DFT results

formula; space group; case; method; remark; result; expt.
ordered Ta3Al0.5Ga0.5; Pm-3; -; DFT-r2SCAN; -; formation energy from the elements -0.14 eV per atom; -
NiSn; P63/mmc; -; PBEsol+DMFT; -; "largest long-lived d-shell local moment in the paramagnetic state 0.042 μ_B; instantaneous d-shell moment (maximum over sites) 0.968 μ_B; mass enhancement m*/m 1.206"; -
BiNbO4; Cmc21; +2% biaxial strain in the (001) plane, other dimensions held; DFT-HSE06; -; calculated direct gap E_g,dir 3.909 eV; BiNbO4 (P-1): optical gap 3.36 eV (at an unstated temperature, by diffuse reflectance, on a polycrystal)
ordered In0.5Al0.5P; R3m; +3% biaxial strain in the (11-20) plane, other dimensions held; DFT-r2SCAN; -; ε_s 11.6; -
Ag2CoSnS4; I-42m; +1.6% biaxial strain in the (100) plane; PBEsol+U; -; largest local magnetic moment (spin contribution) 2.622 μ_B; -
MoCu2Ag; P4/mmm; on the lattice of MoPt2Ag; DFT-PBEsol; -; "average distance from each atom to its closest neighbor 2.748 Å; average Cu-site bond length (12 nearest neighbors) 2.789 Å"; -
C15 RbBi2; -; -; DFT (LDA); doubtful; density of states N(E) averaged over approximately E_F ± 0.2 eV 0.699 states/eV per atom; -
HfAg3S4; P-43m; -; SCAN; doubtful: it includes the strain energy of another functional's geometry; formation energy from the elements -0.61 eV per atom; -
SnCuP; P-62m; -; TM; -; density of states N(E) averaged over approximately E_F ± 0.2 eV 0.210 states/eV per atom; -
TiRuNiAl; F-43m; -; DFT (LDA); -; wavenumber of the lowest-lying optical phonon at the Brillouin zone centre (negative if imaginary) 200.1 1/cm; -
Al3Ni2; Cmmm; -; SevenNet-l3i5 (machine-learned potential); -; wavenumber of the lowest-lying optical phonon at the Brillouin zone centre (negative if imaginary) 127.0 1/cm; -
Ru2NiPtO8; Immm; -; DFT-PBEsol; -; wavenumber of the lowest-lying optical phonon at the Brillouin zone centre (negative if imaginary) 124.0 1/cm; -